CaAs2O6 (space group P-31m, trigonal), (2-1-12) surface; DFT-r2SCAN; surface energy 0.98 J/m2
GeAs (space group P63/mmc, hexagonal); HSE06+D3; magnetic moment 0.00 μB/atom
ScSe (space group P63/mmc, hexagonal); DFT-r2SCAN; electrical resistivity of a square nanowire 8 nm wide at room temperature (r2SCAN) 32.4 μΩ cm
CaGeN2 (space group P212121, orthorhombic); r²SCAN+U; maximum longitudinal piezoelectric stress coefficient 1.29 C/m2; maximum longitudinal piezoelectric coefficient d33 12.1 pC/N; maximum longitudinal piezoelectric voltage coefficient 77.8 mV m/N; largest shear piezoelectric strain constant 51.7 pC/N; dh 0.0 pC/N; highest piezoelectric coupling k² for thickness-longitudinal vibration 5.8 %
AgInSe2 (space group Pmc21); r²SCAN+rVV10; volume 27.5 A^3/atom [measured: AgInSe2 (I-42d): volume 27.00 Å³/atom (diffraction)]
Ba2Fe4OS5 (space group P21); DFT-r2SCAN; crystallographic density Dx 4.18 g/cm^3; cohesive energy per atom 4.70 eV/atom
Ge3SiS8 (space group P-4m2, tetragonal); r²SCAN+rVV10; volume 21.9 A^3/atom
PtK2H4 (space group P4/mmm, tetragonal); PBE0; calculated bandgap 2.97 eV